DFT results

trigonal InAl5P3Sb3 (#156)
functional: WC
remark: doubtful: it includes the strain energy of another functional's geometry
formation enthalpy: -0.24 eV atom⁻¹

monoclinic PtPd2Zn6 (#12)
functional: MACE-MPA-0 (machine-learned potential)
formation enthalpy: -0.42 eV atom⁻¹

orthorhombic Ti3SnO8 (#71)
functional: PBEsol
formation enthalpy: -2.74 eV atom⁻¹

trigonal AgAuNiBi (#156)
functional: RPA@r²SCAN
remark: doubtful: it includes the strain energy of another functional's geometry
formation enthalpy: 0.33 eV atom⁻¹

tetragonal NaInS2 (#122)
functional: r2SCAN
formation enthalpy: -1.08 eV atom⁻¹

rhombohedral CdZrO3 (#148)
functional: r2SCAN
formation enthalpy: -2.72 eV atom⁻¹

orthorhombic Ba6Zn2CdIn3 (#71)
functional: HSE06
formation enthalpy: -0.33 eV atom⁻¹

rhombohedral Sr3Bi2Se6 (#166)
functional: rev-vdW-DF2
formation enthalpy: -1.32 eV atom⁻¹

monoclinic FeGe2 (#12)
functional: HSE06
remark: doubtful: it includes the strain energy of another functional's geometry
formation enthalpy: 0.28 eV atom⁻¹

tetragonal Sr2LuO3F (#129)
functional: HSE06
formation enthalpy: -3.31 eV atom⁻¹

trigonal BaCuTeO6 (#149)
functional: revTPSS
remark: doubtful: it includes the strain energy of another functional's geometry
formation enthalpy: -1.26 eV atom⁻¹

monoclinic PbCuF4 (#12)
functional: r2SCAN
formation enthalpy: -2.19 eV atom⁻¹

hexagonal LaCuGa (#194)
functional: r2SCAN
remark: doubtful: it relaxed to a cell whose proportions differ from the given one's by over 8%
formation enthalpy: -0.47 eV atom⁻¹

MoSe2 (C2/m)
functional: r²SCAN+rVV10
formation enthalpy: -0.64 eV atom⁻¹
observed: MoSe2 (P63/mmc): formation enthalpy = -234.2 kJ/mol (powder, 298.15 K, fluorine-combustion calorimetry)

rhombohedral Co2ZnSn4 (#166)
functional: PET-OMat-S (machine-learned potential)
formation enthalpy: -0.07 eV atom⁻¹

tetragonal Mg6LaSc (#123)
functional: r2SCAN
formation enthalpy: -0.08 eV atom⁻¹

tetragonal HfW2N (#129)
functional: r²SCAN-L
formation enthalpy: -0.88 eV atom⁻¹

trigonal PS2 (#164)
functional: PET-OMAD-S (machine-learned potential)
remark: doubtful: it includes the strain energy of another functional's geometry
formation enthalpy: -0.14 eV atom⁻¹

orthorhombic MgPb2SeTe2 (#71)
functional: SevenNet-0 (machine-learned potential)
formation enthalpy: -0.61 eV atom⁻¹

tetragonal Ir2AgZn5 (#139)
functional: vdW-DF3-opt1
remark: doubtful: it includes the strain energy of another functional's geometry
formation enthalpy: -0.14 eV atom⁻¹

tetragonal La2TiZnAs2O2 (#115)
functional: HSE06
formation enthalpy: -2.05 eV atom⁻¹

BaPbRu2O6 (P3m1)
functional: TPSS
remark: doubtful: it includes the strain energy of another functional's geometry
formation enthalpy: -1.41 eV atom⁻¹

trigonal ordered Sn0.0625Ge0.875Si0.0625 (#156)
functional: r2SCAN
formation enthalpy: 0.03 eV atom⁻¹

CaTeF6 (C2/m)
functional: optB88-vdW
remark: doubtful: it includes the strain energy of another functional's geometry
formation enthalpy: -2.80 eV atom⁻¹